orthorhombic In2ClBr (space group Amm2), nanosheet, 1 layer thick by HSE06@PBE (remark: doubtful) -> electron affinity 2.31 eV
Cd5STe4 (space group R3m), (11-20) surface, 9.2 Å film by DFT-PBE -> E_surf 0.17 J/m2
hexagonal RbLi4La (space group P6/mmm) by DFT-PBEsol -> lowest q = 0 optical phonon frequency ν_opt (minus sign if imaginary) -49.71 1/cm
hexagonal HfRe2 (10-10) surface (space group P63/mmc), 9.0 Å thick layer by DFT (r2SCAN) (remark: doubtful: it includes the strain energy of another functional's geometry) -> E_surf 3.07 J/m2
WC-type VN (11-20) surface, 8.1 Å thick layer by DFT-PBEsol -> E_surf 3.69 J/m2
Ge5Si7 (space group P3m1) by DFT (r2SCAN) -> computed max. energy gap near EF 0.722 eV, computed E_gap (HOMO-LUMO) 0.722 eV
MgSiAs2 (space group Pna21), (010) surface, 8.4 Å film by HSE06@PBE (remark: doubtful: the step to a band edge, which was taken from another method's bands, may not hold here) -> electron affinity 3.80 eV
rhombohedral GaAl3As4 (space group R3m) by DFT (LDA) -> E_f -0.43 eV atom⁻¹
FeSi-type OsSi (0 0 1) surface (space group P213), 4.8 Å thick layer by DFT-PBE -> mean nearest-neighbor separation 2.446 angstrom, separation of the film's two opposite outermost atomic planes 3.393 angstrom, shortest interatomic contact 2.415 angstrom
tetragonal Ti2VC2N (1 1 0) surface (space group I4mm), 8.4 Å thick layer by DFT-PBEsol -> density of electronic states g(E) within roughly 0.2 eV on either side of the Fermi level 0.351 states/eV per atom
LiGaS2, slab cut parallel to the (11-20) plane, around 8 Å in thickness, indices relative to the ordered structure's axes, outermost S exchanged for O by DFT-PBEsol -> electron affinity 3.55 eV
SrPbCuO3 (space group Imm2), (100) surface, 3.5 Å film by DFT-PBEsol -> computed E_gap 0.00 eV
Zr2Ti3Nb (space group P-6m2) by DFT (r2SCAN) (remark: doubtful: the cell and its end members may not have kept one structure) -> ZrTi2–ZrNb2 mixing energy (P-6m2 endmembers as reference) 14.44 meV atom⁻¹
rhombohedral MgScAlO4 (space group R3m), neutral native scandium interstitial, +0.5% biaxial strain in the (0001) plane of the ordered structure, 28-atom supercell by DFT-PBE -> largest host-atom relaxation distance 0.375 angstrom
rutile-type SiO2 (1 0 0) surface, 16.9 Å thick layer by DFT-PBE -> computed E_gap 4.55 eV; vs experiment: bulk SiO2 (P42/mnm): optical gap 8.75 eV (single crystal, 290 K, optical absorption threshold)
hexagonal SnC (10-10) surface (space group P63mc), 9.2 Å film with H-terminated surfaces by vdW-DF-C09 (remark: doubtful: it includes the strain energy of another functional's geometry) -> surface energy γ relative to the bulk crystal and gas-phase H2 -0.045 J/m2
orthorhombic CdZnAs4 (space group F222), tellurium-on-arsenic substitution, substitution level 1/16 by SevenNet-l3i5 (machine-learned potential) -> ΔE_sub 0.08 eV
Ag2CuIn (space group P3m1) by PET-OMAD-S (machine-learned potential) -> E_f 0.11 eV atom⁻¹
fluorite-type NiSi2, manganese-on-nickel substitution, substitution level 1/8 by DFT-PBE -> density of electronic states g(E) within roughly 0.4 eV on either side of the Fermi level 0.267 states/eV per atom
GeSb2Te4 (space group R3m), sheet, 1 layer by rev-vdW-DF2 (remark: doubtful) -> electron affinity 4.95 eV
triclinic Hf2NbWO8 (space group P1) by PET-MAD-S 1.6 (machine-learned potential) -> Voigt–Reuss–Hill shear modulus 84.82 GPa, VRH Young's modulus 224.9 GPa, highest phonon frequency at q = 0 for the cell used in the calculation 694.7 1/cm, HfWO4–HfNbO4 mixing energy (Pc endmembers as reference) 1.038 meV atom⁻¹, isotropic Poisson ratio (VRH) 0.326, polycrystalline P-wave velocity 5.868 km/s
orthorhombic Cd4S3Te (space group Pmm2) by Stillinger-Weber (force field) -> Voigt–Reuss–Hill shear modulus 33.72 GPa, VRH Young's modulus 84.25 GPa, isotropic Poisson ratio (VRH) 0.249, polycrystalline P-wave velocity 4.407 km/s, shear sound speed (polycrystalline) 2.547 km/s, Debye temperature ΘD from the average sound velocity 281.0 K
B-type Sc2O3, neutral scandium-site vacancy (site 1 of 3), periodic cell with 30 atoms by DFT (r2SCAN) -> computed max. energy gap near EF 3.036 eV, computed E_gap (HOMO-LUMO) 0.446 eV; vs experiment: undoped Sc2O3 (Ia-3): band gap 5.9 eV (single crystal)
MgZnO2, slab cut parallel to the (11-20) plane, ~8 Å thick ({110} of the parent cubic lattice) by DFT-PBE -> ionization potential (IP) 5.48 eV